Calculated properties

GdLu2Al5O12 (I4122) by r2SCAN+rVV10 → compression modulus 195 GPa
triclinic Na3ScCl6 (P1) by r2SCAN+rVV10 → compression modulus 22 GPa
tetragonal LiIn2GaAs2Te2 (P-4m2) by r2SCAN+rVV10 → compression modulus 42 GPa
rhombohedral BaTiO3 (R3m) by DFT (r2SCAN) → compression modulus 115 GPa [measured: bulk modulus 124 GPa (rhombohedral perovskite, 175 K, high-pressure neutron powder diffraction)]
monoclinic Eu3Zn2Sb4 (C2/m) by r2SCAN+rVV10 → compression modulus 46 GPa
tetragonal CaBeSi2S6 (I4/mcm) by r2SCAN+rVV10 → compression modulus 42 GPa
monoclinic BaSr4Ni (C2/c) by DFT (r2SCAN) → compression modulus 12 GPa
rhombohedral TlZnScSe3 (R3m) by DFT (r2SCAN) → compression modulus 52 GPa